First-principles data

## tetragonal CsAgCl₂
WC results
calculated band gap: 2.01 eV
expt.: CsAgCl2 (Cmcm): band gap 4.17 eV (powder, UV-vis absorption)

## trigonal Ta₅Mo [P3̄m1]
HSE03 results
calculated band gap: 0.00 eV

## rhombohedral tantalum disulfide (TaS₂) [R3̄m], -2.4% uniaxial deformation along [11̄00], cell otherwise fixed
r2SCAN+D3(BJ) results
calculated band gap: 0.00 eV

## TaPt5 [C2/m], +3% biaxial strain in the (001) plane
r2SCAN+SOC results
calculated band gap: 0.00 eV

## monoclinic Y₂GeBr₂ [C2/m]
LDA results
calculated band gap: 0.00 eV

## ZrWGe [P-62m]
HSE03 results
calculated band gap: 0.00 eV

## hexagonal CaHOBr [P6₃mc], constrained to the SrHOBr lattice
DD-PBE0 results
calculated band gap: 6.84 eV

## rhombohedral thallium bismuth telluride (TlBiTe₂) [R3m]
HSE06 results
calculated band gap: 0.93 eV

## trigonal MgCd₂Zn₅S₈ [P3m1]
SCAN0 results
calculated band gap: 3.77 eV

## tetragonal KGaSe₂ [I4̄2d]
MS-PBEl results
calculated band gap: 2.13 eV

## orthorhombic TiRuIrPt [Pmmm]
HSE06 results
calculated band gap: 0.00 eV

## CsYHgBr6 [P312]
HSE06 results
calculated band gap: 3.37 eV